DFT results

Compound & Symmetry & Case & lab value & Theory & Result \\
\hline
B₆NP₅ & #25 & (001) in-plane biaxial strain of -1.5% & - & HSE06 & lattice constant a 3.057 Å; lattice constant b 9.181 Å; lattice constant c 4.397 Å; density 3.145 g/cm³; mean distance to the nearest neighbour 1.814 Å; shortest distance from B to its first shell of neighbours 1.593 Å \\
hafnium tin sulfide Hf₂Sn₃S₁₀ & #164 & - & - & r²SCAN+D3(BJ) & lattice constant a 3.642 Å; lattice constant c 29.57 Å; density 5.053 g/cm³; mean distance to the nearest neighbour 2.554 Å \\
ThCr2Si2-type BaRh₂As₂ & - & ε_[001] = -1%, uniaxial & unstrained BaRh2As2 (tetragonal ThCr2Si2 type, I4/mmm): a = 4.056, c = 12.797 Å (293 K, single crystal X-ray diffraction) & r²SCAN & lattice constant a 4.066 Å; lattice constant c 12.90 Å; density 7.677 g/cm³; mean distance to the nearest neighbour 2.643 Å; shortest distance from As to its first shell of neighbours 2.447 Å; longest distance from As to its first shell of neighbours 2.447 Å \\
Ti4Ru2NiAl9 & P4mm & - & - & r²SCAN & lattice constant a 3.902 Å; lattice constant c 15.50 Å; density 4.892 g/cm³; mean distance to the nearest neighbour 2.676 Å; shortest distance from Ni to its first shell of neighbours 2.613 Å; longest distance from Ni to its first shell of neighbours 2.760 Å \\
C12H6Se6 & C2/c & at 4 GPa & C12H6Se6 (C2/c): a = 24.64, b = 11.077, c = 5.64 Å (single crystal, 295.02 K, single-crystal X-ray diffraction, on the paper's own axes) & r²SCAN+D3(BJ) & lattice constant a 21.99 Å; density 3.477 g/cm³; mean distance to the nearest neighbour 1.355 Å; shortest distance from Se to its first shell of neighbours 1.844 Å; longest distance from Se to its first shell of neighbours 1.912 Å \\
In₄NSb₃ & #23 & at 4 GPa & - & PBEsol & lattice constant a 3.214 Å; lattice constant b 7.591 Å; lattice constant c 14.53 Å; density 7.855 g/cm³; mean distance to the nearest neighbour 2.494 Å; shortest distance from Sb to its first shell of neighbours 2.896 Å \\
yttrium nitride Y₅N & #166 & ε_[11̄00] = -0.75%, uniaxial & - & r²SCAN & lattice constant a 3.521 Å; lattice constant c 44.77 Å; density 4.728 g/cm³; mean distance to the nearest neighbour 2.973 Å; shortest distance from Y to its first shell of neighbours 2.425 Å; longest distance from Y to its first shell of neighbours 3.782 Å \\
cadmium zinc tin oxide CdZn₃SnO₆ & #160 & - & - & r²SCAN & lattice constant a 3.390 Å; lattice constant c 41.99 Å; density 6.237 g/cm³; mean distance to the nearest neighbour 2.017 Å \\